Pt₃Ni₂PdFeMn (space group No. 38) was studied in MACE-MPA-0 (machine-learned potential), where its cell volume per atom equals 13.9 Å3/atom.
Cd₂SSe (space group No. 166) was studied in PBEsol, where its a equals 3.902 Å, its c equals 19.16 Å, its crystal density equals 6.625 g/cm3, its mean distance to the closest neighbouring atom equals 2.744 Å and its shortest interatomic distance equals 2.726 Å.
a Cd₃SSeTe(100) slab (space group No. 44) (8.9 Å film) was studied in PBEsol (remark: doubtful: it includes the strain energy of another functional's geometry), where its surface formation energy equals 0.30 J/m².
an AgCo(112̄0) slab (space group No. 166) (8.0 Å film) was studied in MACE-MPA-0 (machine-learned potential), where its surface formation energy equals 0.92 J/m².
Within PBEsol, the (010) surface of CsRbCu2O4 (space group Amm2) (7.6 Å film) is found to have a surface formation energy of 0.22 J/m².
Within PBE+D3(BJ), a two-dimensional crystal of Sn₃Se₄S₂ (space group No. 2) (1 layer) is found to have a direction-averaged hole mass mh (harmonic mean) of 0.417 m₀.
A sheet of skippenite (Bi2Se2Te) (space group R-3m) (3 layers) was studied in r2SCAN, where its VBM depth below vacuum equals 5.66 eV.
A neutral P interstitial in CuAu-ordered Ga2PAs (space group P-4m2) (32-atom cell) was studied in LDA, where its total magnetization of the cell equals 0.926 μ_B and its largest atomic spin magnetic moment equals 0.101 μ_B.
Within PBE, MgZnO2 (space group Cm) (under -2% of biaxial strain in the (10-10) plane ({211} on the underlying cubic axes)) is found to have an a of 5.776 Å, a b lattice parameter of 3.205 Å and a c of 5.586 Å.
Within PBE, the (100) surface of ZrVSi (space group P4/nmm) (5.5 Å film) is found to have a theoretical bandgap of 0.00 eV.
A neutral vacant Pt site in platinum ditelluride (space group No. 164) (27-atom cell, Te-rich) was studied in PBEsol, where its formation enthalpy equals 0.66 eV.
Within PET-MAD-S 1.6 (machine-learned potential), In₄AuIr (space group No. 166) is found to have a ΔEf of -0.32 eV per atom.
Within rev-vdW-DF2, a sheet of MoSeTe (space group C2/m) (1 layer) is found to have a cleavage energy Ecl of 0.35 J/m².
Within PBE, Sn₂CSi (space group No. 156) is found to have an a of 3.913 Å and a c of 6.601 Å.
Within PBEsol, a neutral O interstitial in Cd₂SeTe (space group No. 1) (24-atom cell, from the pure elements) is found to have a formation enthalpy of -0.39 eV.
Within PBE, Ta replacing Zr in Ti₂ZrN₃ (space group No. 164) (1 in 4) is found to have a density of states within about 0.4 eV of the Fermi energy of 0.400 states/eV per atom.
Experiment gives HAlO2 (Pnma) a volume of 7.37 Å³/atom (diffraction). Within PBEsol, pyrite-type HAlO₂ is found to have a cell volume per atom of 6.8 Å3/atom.
Within PBE, an InZnNiSb(112̄0) slab (space group No. 156) (4.2 Å film) is found to have a mean distance to the closest neighbouring atom of 2.522 Å, a film thickness measured between the outermost atomic centers of 3.253 Å and a shortest interatomic distance of 2.487 Å.
The (10-10) surface of CsRbCl2 (space group P-3m1) (12.0 Å film) was studied in PBEsol, where its VBM depth below vacuum equals 6.27 eV.
P replacing Si (site 4 of 7) in Ge₅Si₇ (space group No. 156) (1 in 21) was studied in PW91 (remark: doubtful: it includes the strain energy of another functional's geometry), where its substitution energy E_sub equals 0.47 eV.
Experimentally, MgS (Fm-3m) has a volume of 17.61 Å³/atom (diffraction). MgS (space group F-43m) was studied in r2SCAN, where its cell volume per atom equals 22.6 Å3/atom.
Within PW91, a PdCo₂(100) slab (space group No. 71) (6.5 Å film) is found to have a density of states within about 0.2 eV of the Fermi energy of 1.028 states/eV per atom, a spin polarization near the Fermi level of -69.92 % and a largest atomic spin magnetic moment of 1.999 μ_B.
Within PBEsol, NbHfN₂ (space group No. 187) is found to have a density of states within about 0.4 eV of the Fermi energy of 0.347 states/eV per atom.
InGa2Al2As5 (space group R3m) was studied in PET-MAD-S 1.6 (machine-learned potential), where its cell volume per atom equals 23.9 Å3/atom.